DFT results

formula, symmetry, system, theory, result, experimental value
orthorhombic Li4Ce3Ge4, Immm, -, r2SCAN+rVV10, ΔHf -0.7 eV atom⁻¹, -
triclinic Rb2In2B2P4O16(OH)2, P-1, -, DD-RSH-CAM with spin-orbit coupling, calculated DD-RSH-CAM Eg(min. direct) − Eg(fundamental) 0.02 eV, -
trigonal Ti4In2CN (10-11) surface, P-3m1, -, r2SCAN, γ_surf 1.9 J m-2, -
L11 PdPt, R-3m, -, r2SCAN+rVV10, ΔHf 0.0 eV atom⁻¹, -
Dy3Lu2Se7, C2/m, -, r2SCAN, average surface energy γ_avg of the Wulff particle 0.60 J m-2; relative area of the most exposed facet family in the Wulff construction 49 %; ECS flatness 1.094; equilibrium crystal shape (ECS) elongation 1.01; ECS sphericity 0.88; formation energy of a 5 nm nanoparticle -1.993 eV atom⁻¹, -
orthorhombic Ca2AgAl (1 0 0) surface, Cmcm, -, r2SCAN, E_ads(F) from r2SCAN -3.072 eV, -
monoclinic VTe2, -, -, r2SCAN+rVV10, exfoliation energy 24.03 meV/Å², -
triclinic Na4WO5 (1 -2 2) surface, P-1, -, r2SCAN, γ_surf 0.7 J m-2, -
Sr2Pd7ZnP3, I-4m2, (001) surface, r2SCAN, γ_surf 1.1 J m-2, -
perovskite-type ScRh3B, -, -, r2SCAN, D_calc 8.84 g/cm^3; atomisation energy per atom 6.11 eV atom⁻¹; DOS at the Fermi level 0.679 per eV per atom, -
Y16Al15RhO48, P-1, (1-10) surface, r2SCAN, γ_surf 1.7 J m-2, -
orthorhombic Ba3Au3Zn2, Cmcm, neutral Zn vacancy defect (Vac_Zn), r2SCAN, change in total cell magnetization due to one vacancy 0.00 μB, -
orthorhombic BiNbO4, Pbcn, -, r2SCAN+rVV10, volume per atom 14 Å³/atom, BiNbO4 (P-1): volume 13.55 Å³/atom (diffraction)
orthorhombic Ca2Ni3Ga5, Ibam, -, r2SCAN, D_calc 6.03 g/cm^3; energy above the convex hull of competing phases 34 meV atom⁻¹; atomisation energy per atom 3.72 eV atom⁻¹; DOS at the Fermi level 0.44 per eV per atom, -
rhombohedral VFeCo4Ga2, R-3m, -, r2SCAN, bulk modulus K 196 GPa, -
rhombohedral La7CuBr12, R-3, -, r2SCAN+rVV10, net magnetic moment μ 0.0 μB/atom, -